First-principles data

PBE predicts that Ag3Pt in Pm-3m has a bulk modulus of 122 GPa.
PBEsol gives a sheet of PdSeO3 (+1.5% biaxial strain in its plane) an average nearest-neighbor distance of 1.788 Å, a thickness t measured between outermost atomic centres of 3.883 Å, a d_min(Pd–first shell) of 2.011 Å and a maximum first-shell bond length around palladium of 2.011 Å.
PET-MAD-S 1.6 (machine-learned potential) gives ordered Ta1.5Nb0.5O5 in Pm ((001) plane strained biaxially by +3.6%) a cell volume per atom of 19.1 Å3/atom.
PBEsol predicts that SiC in P3m1 has a cell volume per atom of 10.4 Å3/atom. In the lab, SiC (R3m) shows a volume of 10.34 Å³/atom (diffraction).
WC predicts that MgAg in Pm-3m (at the lattice parameters of YAg) has a density of states within about 0.2 eV of the Fermi energy of 0.342 states/eV per atom and an average Fermi velocity of 12.65 10⁵ m/s.
PBEsol+D3 gives InGaAlAs3 in Cm an electron effective mass m* of 0.05 m₀.
PBEsol predicts that BaAl4 in I4/mmm (under an applied pressure of 6 GPa) has an a-axis length of 4.367 Å, a c-axis length of 11.03 Å, a theoretical density of 3.874 g/cm3, an average nearest-neighbor distance of 2.752 Å, a d_min(Al–first shell) of 2.577 Å and a maximum first-shell bond length around aluminum of 2.631 Å. In experiments on BaAl4 (I4/mmm) at ambient pressure, the density is 3.54 g/cm³ (X-ray density). In experiments on BaAl4 (body-centred tetragonal BaAl4 type, I4/mmm) at ambient pressure, a = 4.566, c = 11.278 Å.
LDA predicts that BiFe2AlO6 in R3 has a net magnetization of 0.01 μ_B/atom.